DFT results

thortveitite (scandium pyrosilicate) by LDA => average distance from Si to its 4 nearest neighbors 1.628 Å
lautite (AsCuS) (Pnma), (1 0 0) facet, 16.9 Å film by r²SCAN => surface energy per unit area 0.46 J/m2
ordered PbSe0.75S0.25 (Pm-3m) by LDA (remark: doubtful: it includes the strain energy of another functional's geometry) => mixing enthalpy with respect to Fm-3m PbS and Fm-3m PbSe 9.503 meV/atom
CsKF2 (P4/mmm), neutral F vacancy (next to 4 Cs and 2 K), 32-atom cell by vdW-DF2 (remark: doubtful) => total spin magnetic moment of the cell 0.012 Bohr magnetons, max. atomic spin moment ms 0.002 Bohr magnetons
trigonal tellurium(0001) surface (P3_121), 17.9 Å film by MACE-MPA-0 (machine-learned potential) (remark: doubtful) => surface energy per unit area 0.27 J/m2
chalcopyrite AGS(1 1 0) surface, 8.0 Å film by PBEsol => IP 5.96 eV
ordered Ge0.5SiSn0.5C (I-4m2), neutral C self-interstitial, 54-atom cell by PBEsol => density of states within about 0.4 eV of the Fermi energy 0.154 states/eV per atom
ordered In1.5Ga0.5O3 (R3) by PBE => mixing enthalpy with respect to R-3c Ga2O3 and R-3c In2O3 19.65 meV/atom
PtSSe5Sn2 (Cm) by SevenNet-l3i5+D3(BJ) (machine-learned potential) => cell volume per atom 23.3 A^3/atom
Al4CoLa(0 0 1) surface (Pmma), 20.8 Å film by PBEsol => nearest-neighbor distance averaged over all atoms 2.538 Å, vertical distance between the film's topmost and bottommost nuclei 19.08 Å, minimum interatomic distance 2.281 Å
ordered Sn0.5Ge0.5SSe (Pm), two-dimensional (2D) nanosheet, 3 layers by PBE+D3(BJ) (remark: doubtful) => IP 5.47 eV
ordered Ge0.8Si0.2(1 0 0) surface (C2/m), 17.2 Å film, hydrogen-capped by GLLB-SC => calculated direct band gap 1.333 eV [observed: Ge0.8Si0.2 (hexagonal (lonsdaleite, 2H) random alloy, P63/mmc): band gap 0.57 eV (nanostructure, 4 K, photoluminescence)]
CaMg5O12W2 (P-1) by MACE-MPA-0 (machine-learned potential) => cell volume per atom 11.4 A^3/atom
defect chalcopyrite cadmium aluminum sulfide (I-4), neutral Al monovacancy (site 2 of 2), 35-atom cell, from the pure elements by LDA (remark: doubtful: it includes the strain energy of another functional's geometry) => ΔEf 7.01 eV
rhombohedral AlBiO3(11-20) surface, 10.7 Å film by PBE0 => E_vac − E_CBM 2.94 eV
InGaAl3Sb5 (Cm) by PBEsol => cell volume per atom 30.2 A^3/atom
PbSe4Sn3 (Pm-3m), neutral Pb antisite on the Se site (next to 6 Sn), 32-atom cell, from the pure elements by r²SCAN => ΔEf 2.02 eV
Ba2OI2 (Ibam), Te substituting for I, 12.5% Te by HSE06@PBE => calculated width of the largest electronic gap close to EF 2.211 eV, calculated energy separation between the highest filled and lowest empty states 1.277 eV, total spin magnetic moment of the cell 1 Bohr magnetons, max. atomic spin moment ms 0.286 Bohr magnetons
InTe (R3m), sheet, 1 layer by PBE0@PBE => calculated direct band gap 2.930 eV [observed: InTe (P63/mmc): band gap 2.1 eV (film, 1 layer, scanning tunnelling spectroscopy)]
lithium vanadium oxyfluoride (Li2VO2F) (C2/m), (1 1 0) facet, 7.9 Å film by PBEsol => E_vac − E_CBM 2.68 eV
HfN (P63/mmc), neutral H interstitial, 36-atom cell by r²SCAN => largest displacement of a host atom 0.053 Å
CdZnTe2 (P3m1), neutral Zn vacancy, 36-atom cell by r²SCAN => avg. 1NN radial relaxation around the defect (+ outward, − inward) -0.080 Å, largest displacement of a host atom 0.307 Å
nickeline (nickel monoarsenide) (P6_3/mmc), (11-20) facet, 3.6 Å film by r²SCAN => surface energy per unit area 0.65 J/m2
Cd (Fm-3m) by PBE+D3(BJ)+SOC => density of states within about 0.2 eV of the Fermi energy 0.395 states/eV per atom
vanadium(IV) oxide (VO2) (Pnma), (0 1 0) facet, 7.6 Å film by PBEsol => nearest-neighbor distance averaged over all atoms 1.757 Å, vertical distance between the film's topmost and bottommost nuclei 5.962 Å, minimum interatomic distance 1.732 Å
alpha-molybdic oxide, two-dimensional (2D) nanosheet, 1 layer by optB88-vdW => E_vac − E_CBM 7.04 eV [observed: MoO3 (Pnma): electron affinity 6.4 eV]
BaSrZr2O6 (Amm2) by MACE-MPA-0 (machine-learned potential) => cell volume per atom 15.1 A^3/atom
gallium(II) selenide (GaSe) (C2/m) by r²SCAN => calculated energy gap 1.06 eV [observed: GaSe (ε, P-6m2): band gap 1.97 eV (single crystal, 300 K, indirect, extrapolated to zero pressure from high-pressure data, optical absorption)]
rock-salt NbC (Fm-3m), Si substituting for C, 6.25% Si by WC => density of states within about 0.4 eV of the Fermi energy 0.365 states/eV per atom
AuSn2In2 (C2), Ag substituting for Au (site 1 of 2), 1 in 6 by r²SCAN => ΔE_sub 0.65 eV
AlPdY (P31m), neutral Pd monovacancy (next to 3 Al and 6 Y), 27-atom cell by r²SCAN => density of states within about 0.4 eV of the Fermi energy 0.641 states/eV per atom
B3N2P (P3m1) by PBEsol => density of states within about 0.4 eV of the Fermi energy 0.058 states/eV per atom